{"formula": "stibnite-type bismuth(III) sulfide", "xc": "optB86b-vdW", "computed VBM–CBM gap [eV]": 1.4, "expt.": "band gap 1.3 eV (orthorhombic)"}
{"formula": "TiSe2 (titanium diselenide)", "sg": "Fd-3m", "case": "(001) surface plane, thickness t = 12.6 Å", "xc": "HISS", "computed VBM–CBM gap [eV]": 0.5, "expt.": "bulk TiSe2 (P-3m1): band gap 0.07 eV"}